{"compound": "Pt3 Se10 Zr2", "space_group": "C2/m", "system": "2D sheet, 2-layer", "method": "HSE06+D3(BJ)", "theoretical band gap [eV]": 1.19}
{"compound": "Co3 Ti4(0001) surface", "space_group": "P6_3/m", "system": "d_slab = 4.2 Å", "method": "vdW-DF-cx", "theoretical band gap [eV]": 0.00}
{"compound": "Ca1 Pt5 Y4", "system": "film, in (101) orientation,, parent-cubic {510} orientation, thickness of about 10 Å, with replacement of the outermost platinum by nickel", "method": "HSE06", "theoretical band gap [eV]": 0.00}
{"compound": "Cu3Au-type Ni3In(311) surface", "system": "d_slab = 5.6 Å", "lab value": "bulk Ni3In (P63/mmc): band gap = 0 eV (a metal, no gap)", "method": "PBEsol", "theoretical band gap [eV]": 0.00}
{"compound": "O1 Se3 Si2", "space_group": "C2/m", "method": "HSE06+D3", "theoretical band gap [eV]": 3.19}
{"compound": "Be1 C1 Mg1", "space_group": "F-43m", "method": "r2SCAN", "theoretical band gap [eV]": 1.28}
{"compound": "NbV4Mn5", "space_group": "P4/mmm", "system": "(101) surface, 5.6 Å film", "method": "HSE06", "theoretical band gap [eV]": 0.00}
{"compound": "Mg4 Sn3 Zn1(110) surface", "space_group": "P4/mmm", "system": "d_slab = 11.3 Å", "method": "HSE06", "theoretical band gap [eV]": 0.00}